Calculated properties

## CsKPtF6 (#216)
B3LYP results
calculated bandgap: 5.11 eV

## MoReS2Se2 (#156)
rev-vdW-DF2 results
atomic volume: 18.8 Å³ per atom

## ScAgI4 (P2/m)
DFT-LDA results
harmonic mean of the directional hole effective masses: 0.526 m_0
modulus of rigidity (Hill average): 9.01 GPa
polycrystalline Young's modulus (Hill): 23.34 GPa
isotropic Poisson ratio (VRH): 0.295

## CuAlCr4S8 (#216), biaxially strained by -0.5% in the (111) plane
GGA-PBE results
cell parameter a: 9.941 Å
volumetric mass density: 3.752 g/cm^3
mean nearest-neighbour (NN) spacing: 2.315 Å
shortest S nearest-neighbour distance: 2.288 Å
longest S bond length in the first coordination shell: 2.448 Å
perpendicular strain ε⊥ along the (111) normal: 0.382 %
experimental value: unstrained CuAlCr4S8 (cubic breathing pyrochlore (A-site ordered spinel), F-43m): a = 9.903 Å (25 K, powder XRD)